Calculated properties

vanadium diselenide (R3m, #160) was studied in HSE06+D3(BJ), where its maximum local spin moment equals 1.524 Bohr magnetons.
the Co-Pt-Cd compound Co₄Pt₅Cd (P4/mmm, #123) was studied in PET-OMat-S (machine-learned potential), where its B0 equals 174 GPa.
Within vdW-DF-C09, C₄H₄GaI₃N₂ (P-1, #2) is found to have a theoretical band gap of 2.03 eV.
Ba2ZrSnO6 (P4/mmm) was studied in rigid-ion Morse (force field), where its elastic constant C44 equals 89.48 GPa, its Poisson's ratio from the Hill-averaged bulk and shear moduli equals 0.252, its longitudinal wave velocity of the polycrystalline aggregate equals 6.692 km/s, its aggregate shear-wave velocity VS equals 3.851 km/s and its θD from the mean sound velocity equals 523.0 K.
Within PET-OMat-S (machine-learned potential), calcium cadmium selenide (CaCd₅Se₆) (C2/m, #12) is found to have a B0 of 53 GPa.
rubidium thulium selenide (RbTmSe₂) (R-3m, #166) was studied in PBEsol+SOC, where its density of states N(E) averaged over approximately EF ± 0.2 eV equals 2.050 states/eV per atom, its maximum local spin moment equals 1.429 Bohr magnetons and its largest orbital moment magnitude on any atom equals 2.507 Bohr magnetons.
Within TPSS, ZnO2 (Fm-3m) (remark: doubtful: it includes the strain energy of another functional's geometry) is found to have an energy difference ΔE with respect to the Pa-3 phase of 561.4 meV per atom.
CO2 (Pa-3) (at 2 GPa) was studied in rVV10, where its lowest zone-center optical phonon frequency (negative if imaginary) equals 92.67 cm^-1.
C5H9NO3S (P1) was studied in HSE06+D3, where its lattice parameter a equals 5.028 Å, its unit cell dimension b equals 5.813 Å, its cell parameter along the c axis equals 6.453 Å, its theoretical density equals 1.538 g/cm3 and its mean distance to the closest neighbouring atom equals 1.133 Å. When it is measured, a = 5.09, b = 5.884, c = 6.521 Å (295 K, X-ray diffraction, on the paper's own axes).
Within PBEsol, titanium tin oxide (TiSn₃O₈) (Immm, #71) (ε_biax = +1% in the (001) plane) is found to have an atomic volume of 12.0 Å3/atom.
Within r2SCAN, CTe2 (P42/mnm) (at 0.5 GPa) (remark: doubtful) is found to have an orientationally averaged effective hole mass (harmonic average) of 0.540 m₀.
SnSi4C3Ge2 (Imm2) (-0.5% biaxial strain in the (100) plane) was studied in GFN1-xTB (tight binding), where its atomic volume equals 16.2 Å3/atom.